formula  space group  case  functional  remark  result  measured
α-GeSe  Pnma  sheet, 2 layers  HSE06@PBE  -  theoretical minimum direct band gap 1.447 eV  GeSe (Pnma): smallest direct gap 1.52 eV (nanostructure, 4 layers, diffuse reflectance)
NaLi3Ge8N12  Cm  -  DFT-PBEsol  -  volume per atom 11.4 Å³/atom  -
Nb3C2I  P-3m1  W_Nb (3-fold site), x_W = 16.7%  DFT-r2SCAN  -  DOS near EF (about ±0.4 eV) 0.484 states/eV per atom  -
PbSi2C3  Imm2  Ga_Si, substituted fraction x = 1/10  DFT-PBE  doubtful  total spin moment ms of the cell 0.489 μB; largest atomic spin magnetic moment 0.056 μB  -
TiHfCN  R3m  V_N (q = 0), 28 atoms/cell  DFT-PBE  -  DOS near EF (about ±0.4 eV) 0.283 states/eV per atom  -
Mg2SnSiN4  I-4  (100) surface, 9.4 Å thin film  DFT-PBEsol  -  electron affinity χ 5.07 eV  -
strontium cadmium phosphide (SrCd2P2)  P-3m1  (0001) surface, 14.6 Å thin film  WC  -  electron affinity χ 3.67 eV  -
LuNi2B2C  I4/mmm  (100) surface, 3.5 Å film  DFT-PBE  -  DOS near EF (about ±0.2 eV) 0.537 states/eV per atom  -
tantalum niobium silicide (Ta2NbSi6)  C222  (001) surface, 6.6 Å thin film  vdW-DF-C09  -  theoretical E_gap 0.00 eV  -
Hg2SSe  P3m1  (11-20) surface, 6.4 Å thin film  DFT-PBEsol  -  surface energy 0.20 J/m2  -
BAlNP  R3m  C_N, substituted fraction x = 1/7  PBE+D3(BJ)  -  theoretical largest spacing between adjacent energy levels near the Fermi level 0.717 eV; theoretical HOMO-LUMO energy gap ΔEHL 0.000 eV  -
TaTiSi2  R-3m  neutral Ta vacancy, 28-atom cell  DFT-PBEsol  -  DOS near EF (about ±0.4 eV) 0.627 states/eV per atom  -
ScIn3O6  R3  -  SevenNet-0 (machine-learned potential)  -  volume per atom 13.0 Å³/atom  -
InGaSSe  -  Mg substituting for In in a sheet, 1 in 9  DFT-PBE  doubtful  total spin moment ms of the cell 1 μB  -
zirconium tin oxide (ZrSn3O8)  R-3  -  DFT-PBEsol  -  mass density 7.046 g cm⁻³; mean nearest-neighbour (NN) spacing 2.076 Å; a-axis lattice constant 7.376 Å; length of lattice vector c 8.633 Å; mean nearest-neighbour (NN) distance of tin for a coordination number of 6 2.087 Å; mean nearest-neighbour (NN) distance of zirconium for a coordination number of 6 2.136 Å  -
Be12Ti intermetallic  C2/m  -  DFT-PBE  -  a-axis lattice constant 8.445 Å; unit-cell parameter b 7.338 Å; length of lattice vector c 4.179 Å  -
tantalum niobium vanadium oxide (TaNb2VO8)  C222  -  DFT-PBE  -  magnetization M 0.18 μB per atom  -
gallium aluminum nitride (GaAl7N8)  Cm  V_N (q = 0) (site 8 of 8), 32 atoms/cell  DFT (LDA)  doubtful  total spin moment ms of the cell 0.179 μB; largest atomic spin magnetic moment 0.011 μB  -
MnP-type PdGe  Pnma  (001) surface, 12.4 Å film  DFT-r2SCAN  -  workfunction 4.57 eV  -
Ge3Si3N8  P31c  V_N (q = 0) (next to 3 Si), 28 atoms/cell  DFT (LDA)  doubtful  total spin moment ms of the cell 1 μB  -
tungsten molybdenum silicide (W2MoSi6)  C2/m  -  DFT-PBE  -  E_f -0.38 eV per atom  -
HfZr4C2N3  Cm  P substituting for C (next to 2 Hf and 4 Zr), 1 in 6  PW91  doubtful: it includes the strain energy of another functional's geometry  substitutional energy 1.22 eV  -
Cu2CdGeTe4  C2  P_Te (site 1 of 2), +0.75% biaxial strain in the (110) plane, 1/20 doping  PET-MAD-S 1.6 (machine-learned potential)  -  substitutional energy 0.74 eV  -
Ti4Pt4SiGe3  P-43m  -  DFT-PBEsol  -  volume per atom 17.1 Å³/atom  -